Q: What does r2SCAN0 give for hexagonal perovskite Nb4Ba5O15?
A: The calculated least direct gap is 5.37 eV.
As measured, it has a smallest direct gap of 3.9 eV (powder, diffuse reflectance).

Q: What does HSE give for Hg6Cs2S7 (P42nm)?
A: The calculated least direct gap is 1.41 eV.
Experimentally, Hg6Cs2S7 (P42nm) has a band gap of 1.64 eV (direct).